Computed values

Ca4GeSb (C2/c) by DFT (r2SCAN) → volume per atom 31.5 Å³/atom
HfCl2F2 (P2/c) by r2SCAN+rVV10 → volume per atom 22.4 Å³/atom
Np2BrCl5 (Pm) by r2SCAN+rVV10 → volume per atom 25.9 Å³/atom
Rb2PbBi2 (C2/m) by r2SCAN+rVV10 → volume per atom 40.5 Å³/atom
ZrTi4Rh (C2/m) by DFT (r2SCAN) → volume per atom 17.3 Å³/atom
La4RuCl5 (C2/m) by r2SCAN+rVV10 → volume per atom 29.2 Å³/atom
Pd2AsSe3 (C2/m) by DFT (r2SCAN) → volume per atom 19.9 Å³/atom
RbNaNpO4 (I4mm) by DFT (r2SCAN) → volume per atom 18.2 Å³/atom
Ti5Co4Ir (P4/mmm) by DFT (r2SCAN) → volume per atom 13.7 Å³/atom
Sr2CaAg (Cmcm) by DFT (r2SCAN) → volume per atom 40.0 Å³/atom
gadolinia (R-3c) by DFT (r2SCAN) → volume per atom 15.3 Å³/atom [expt.: Gd2O3 (Ia-3): volume 15.80 Å³/atom (293 K, diffraction)]
RbMgBrCl2 (P4/mmm) by r2SCAN+rVV10 → volume per atom 26.3 Å³/atom
NbCrCo (Amm2) by DFT (r2SCAN) → volume per atom 13.3 Å³/atom
MgNiIrSn (I-4m2) by DFT (r2SCAN) → volume per atom 15.2 Å³/atom
Rb2NaCu2F7 (I4/mmm) by r2SCAN+U → volume per atom 14.8 Å³/atom
Y3Ru2Ir (P4/mmm) by DFT (r2SCAN) → volume per atom 19.6 Å³/atom
Sc5Co4Sn (P4/mmm) by DFT (r2SCAN) → volume per atom 17.0 Å³/atom
LaRuGa2 (Pnma) by DFT (r2SCAN) → volume per atom 19.9 Å³/atom
Cs3Rb2PuF9 (P-3m1) by DFT (r2SCAN) → volume per atom 25.3 Å³/atom
ordered LaAg2In0.5Al1.5 (P-4m2) by DFT (r2SCAN) → volume per atom 22.1 Å³/atom
BiAlS (C2/m) by r2SCAN+rVV10 → volume per atom 28.1 Å³/atom
RbTlBeCl4 (P21/m) by r2SCAN+rVV10 → volume per atom 26.7 Å³/atom
KAcSeS (R3m) by r2SCAN+rVV10 → volume per atom 32.3 Å³/atom
Ba3Cu2O6 (I4/mmm) by DFT (r2SCAN) → volume per atom 15.2 Å³/atom